According to r2SCAN meta-GGA, BaCu(SeO3)2 (Pmn21) has a computed least direct gap of 1.36 eV.
According to r2SCAN meta-GGA, ordered Cd0.25Zn0.75Se (P-43m) has a computed least direct gap of 1.57 eV. Experimentally, Cd0.25Zn0.75Se (alloy, F-43m) has a band gap of 2.46 eV (film, 15 K, photoluminescence).
According to r²SCAN+rVV10, CaPb3Br8 (R-3m) has a computed least direct gap of 3.32 eV and a computed band gap with spin-orbit coupling of 2.71 eV.
At the r²SCAN+rVV10 level, AlPSe3S (P1) shows a computed least direct gap of 2.02 eV.
At the r²SCAN+rVV10 level, ordered AgIn0.5Al0.5Se2 (I-4) shows a computed least direct gap of 1.03 eV.
According to r2SCAN meta-GGA, Bi2Mo3O12 (P21/c) has a computed least direct gap of 2.94 eV and a computed band gap with spin-orbit coupling of 2.73 eV. In the lab, it shows a band gap of 2.88 eV.
According to r2SCAN meta-GGA, Bi2(SeO3)2(SeO4) (C2/c) has a computed least direct gap of 4.14 eV and a computed band gap with spin-orbit coupling of 3.65 eV.
At the r²SCAN+rVV10 level, AuBO3 (P21/c) shows a computed least direct gap of 1.62 eV and a computed band gap with spin-orbit coupling of 1.49 eV.